crystal	space group	case	theory	average volume per atom [A^3/atom]	lab value
Ru	-	-	PBEsol	13.3	volume 13.57 Å³/atom (diffraction)
MoN$_2$W	R3	biaxially strained by +2.4% in the (11-20) plane	MACE-MPA-0 (machine-learned potential)	10.2	-
AuLiSb	P4$_2$22	-	rev-vdW-DF2	23.2	-
AlIn$_5$P$_6$	P-4m2	at 6 GPa	GFN1-xTB (tight binding)	23.8	-
BaO$_2$STi	P4/mmm	-	PBE+U	16.8	-
Ir$_6$MoTi$_5$	Pm	biaxially strained by +0.75% in the (010) plane	PBEsol	14.8	-
Ag$_5$Au$_3$	Pm	uniaxial strain ε = +2% along [100]	EAM (force field)	17.1	-
Cd$_3$Mg$_2$Te$_6$Zn	C222	uniaxial strain ε = +1% along [100]	PET-OMAD-S (machine-learned potential)	32.9	-
cubic GeSe	-	-	revPBE	23.3	GeSe (Pnma): volume 22.57 Å³/atom (diffraction)
In$_6$N$_5$P	P3m1	-	PBEsol	16.8	-
zinc-blende GeSi	-	-	PBE	22.0	-
Br$_3$K$_4$Sb$_3$	Cm	-	PBEsol	36.0	-